MgPbSSe in R3m / DFT (PBEsol) / bulk modulus: 63 GPa
AlGa7As4Sb4 in Pm / PET-MAD-S 1.6 (machine-learned potential) / longitudinal speed of sound in a polycrystal: 4.449 km/s / transverse speed of sound in a polycrystal: 2.583 km/s / elastic Debye temperature: 288.7 K
L21 Co2FeSi / r2SCAN meta-GGA / mean Fermi velocity: 8.438 10⁵ m/s / largest spin moment on one atom: 3.067 μB [lab value: ordered moment 2.6 μB (L2_1 full Heusler, for Fe, 300 K, XMCD at L2)]
MoNbS4 in No. 12, free-standing 2D crystal, thickness of 2 layers / PBE+D3(BJ) / mean distance to the nearest neighbour: 2.417 Å / height between the outermost atoms: 9.107 Å / mean spacing of the layers: 5.962 Å
O5TaV in No. 62, neutral oxygen vacancy (site 1 of 4), 28-atom host supercell / HSE06 hybrid DFT / theoretical widest gap near the Fermi level: 1.799 eV / theoretical gap between filled and empty levels: 0.861 eV / net spin moment of the cell: 2 μB / largest spin moment on one atom: 1.649 μB
Al2GaF9 in P-3m1 / SevenNet-0 (machine-learned potential) / elastic Debye temperature: 628.2 K
A15 SnZr3 in No. 223, neutral zirconium vacancy, 32-atom host supercell / DFT (PBE) / density of states within about 0.4 eV of the Fermi level: 1.198 states/eV per atom
C15b Cu4MgSn, lithium substitutional on magnesium, 1/4 substitution / DFT (PBE) / substitution energy: 0.02 eV
FeCoNi, (001) film, about 12 Å thick (on the ordered crystal's own axes), with Mo for the outermost Fe / DFT (PBE) / mean distance to the nearest neighbour: 2.448 Å / height between the outermost atoms: 10.35 Å / distance from a replaced site to the nearest atom of the rest of the film: 2.454 Å
HfTiS2Se2 in Pm, sheet, 1 layer / DFT-LDA / work function: 5.65 eV
Al3Zn2 in No. 12 / revPBE / density of states within about 0.4 eV of the Fermi level: 0.341 states/eV per atom
AlGaTe2, free-standing 2D crystal / r2SCAN meta-GGA (remark: doubtful) / electron affinity: 3.17 eV
alpha-Cl9Cs3Sb2 in No. 150, neutral cesium vacancy (site 2 of 2), 28-atom simulation cell, with respect to the elemental phases / SevenNet-0+D3(BJ) (machine-learned potential) / formation energy: 3.94 eV
corundum-type In2O3 in R-3c, (10-11) surface, 9.2 Å film / DFT (PBE) / electron affinity: 5.71 eV [lab value: In2O3 (Ia-3): electron affinity 4.5 eV]
Al4GaInN6 in No. 8 / DFT (PBE) / volume: 11.6 Å³/atom
AuCuSn2 in No. 58 / DFT (PBEsol) / formation energy: -0.15 eV/atom